DFT results

ZnSb2 (P21/c, No. 14) / HSE06 / lattice constant a 10.18 Å / lattice constant b 8.532 Å / lattice constant c 8.881 Å / density 5.451 g/cm³ / mean distance to the nearest neighbour 2.659 Å / β of the conventional cell 102.6 °
HfCrSi (Pnma, No. 62), substitutional vanadium impurity at the hafnium site, 1-in-8 replacement / r2SCAN+rVV10 / density of states within about 0.4 eV of the Fermi level 0.618 states/eV per atom
monoclinic wolframite-type CuWO4 (P2/c, No. 13) / PBEsol (remark: not the ground state) / density of states within about 0.4 eV of the Fermi level 0.325 states/eV per atom / spin polarisation near the Fermi level -44.63 % / largest spin moment on one atom 0.618 μB; vs experiment: CuWO4 (P-1): ordered moment = 0.67 μB (for Cu)
K2LiHgF6 (Fm-3m, No. 225) / PBEsol / density 4.593 g/cm³ / mean distance to the nearest neighbour 2.205 Å / lattice constant a 8.330 Å / mean distance from K to its 12 nearest neighbours 2.946 Å
ordered Ge2Sn0.5Si0.5N4 (R3m, No. 160) / LDA (remark: doubtful: it includes the strain energy of another functional's geometry) / energy of mixing from Ge2SiN4 and Ge2SnN4 in the R3m structure 55.39 meV/atom
SnGePbSi5 (Cm, No. 8) / PBEsol / volume 24.0 Å³/atom
Rh2Cu3Ni3Pd4 (I4/mmm, No. 139) / PET-OMat-S (machine-learned potential) / volume 13.2 Å³/atom
yavapaiite-type SrGeP2O8 (C2/m, No. 12), substitutional tin impurity at the phosphorus site (SnP), 1-in-8 replacement / r2SCAN+D3(BJ)-ATM / calculated widest gap near the Fermi level 3.485 eV / calculated gap between filled and empty levels 0.724 eV